First-principles data

crystal	symmetry	system	method	result	experimental value
PbHgCu2S4	I-42m, tetragonal	biaxially strained by +2% in the (001) plane	r2SCAN	perpendicular strain ε⊥ along the (001) normal -2.817 %	-
AlBN2	R3m	-	HSE06	calculated minimum direct band gap 5.423 eV	-
SrNiRuGe2	F222	-	LDA	average DOS within approximately ±0.4 eV of the Fermi level 0.460 states/eV per atom	-
CdBa2TeO6	R-3, rhombohedral	-	HSE06	calculated minimum direct band gap 2.917 eV	CdBa2TeO6 (I4/m): band gap 3.3 eV (powder, diffuse reflectance)